First-principles data

Al₃P₂As [P3m1, no. 156]
functional: PBE+D3
remark: without LO-TO splitting
ω_max(Γ): 438 cm-1

VPtTe₄ [P2/m, no. 10]
functional: rVV10
atomic volume: 27.2 Å³ per atom

Hf₃S₄Se₂ [P3̄m1, no. 164], biaxially strained by -1% in the (0001) plane
functional: rev-vdW-DF2
strain energy: 2.382 meV atom⁻¹
average in-plane stress (σxx + σyy)/2 (tensile > 0): -1.589 GPa

cotunnite-type CaH₂
functional: vdW-DF-C09
atomic volume: 11.5 Å³ per atom
measured: volume = 12.25 Å³/atom (150 K, diffraction)

NiZnInSn [P3m1, no. 156]
functional: SevenNet-0 (machine-learned potential)
atomic volume: 19.5 Å³ per atom

FeCoPt [I4mm], on the lattice of FeCoNi
functional: PBEsol
density of states within about 0.2 eV of the Fermi energy: 1.491 states/eV per atom
average Fermi velocity: 2.889 10⁵ m/s
spin polarization ratio near the Fermi energy: 34.89 %
highest spin moment of any atom: 1.660 μ_B
orientationally averaged unscreened plasma frequency: 6.736 eV
ab-plane unscreened plasma frequency: 7.147 eV

AuGaGeSe4 [I-4]
functional: PET-OMat-S+D3(BJ) (machine-learned potential)
lowest zone-center optical phonon frequency (negative if imaginary): 37.13 cm-1

In₃GaAl₂N₆ [P3m1, no. 156]
functional: PBEsol
Debye characteristic temperature from elastic data: 493.3 K

GeSiO4 [Pc], +0.5% uniaxial strain along [010]
functional: HSE06@PBE
computed bandgap: 6.10 eV

Cd₃Mg₄O₇ [Imm2, no. 44], uniaxial strain ∥ [010]: +1%
functional: HSE03
computed bandgap: 2.41 eV

MnBi₂Te₄, isolated sheet
functional: vdW-DF2
magnetic moment: 0.71 μB per atom

MgCoTi₂O₆ [R3, no. 146], uniaxial strain ∥ [11̄00]: +3.6%
functional: rigid-ion Morse (force field)
atomic volume: 10.8 Å³ per atom

Zn₅Sn [R32, no. 155], 15 GPa
functional: PBE
cell length a: 4.520 Å
unit cell dimension c: 15.56 Å
density: 8.060 g/cm^3
average nearest-neighbor distance: 2.574 Å
min. Sn–1NN distance: 2.656 Å
longest Sn–neighbour distance in the first coordination sphere: 2.656 Å

NiZnO₂ [Cm, no. 8]
functional: revPBE
remark: not the ground state
density of states within about 0.4 eV of the Fermi energy: 0.591 states/eV per atom
highest spin moment of any atom: 1.301 μ_B

ordered PbSe₀.₇₅Te₀.₂₅ [C2/m, no. 12]
functional: PBE
remark: doubtful: the gap is so narrow that the bands may be inverted
effective mass of electrons: 0.09 m₀

alpha-BiFeO₃, biaxially strained by -1.2% in the (0001) plane
functional: SevenNet-0 (machine-learned potential)
strain energy: 2.328 meV atom⁻¹
average in-plane stress (σxx + σyy)/2 (tensile > 0): -2.393 GPa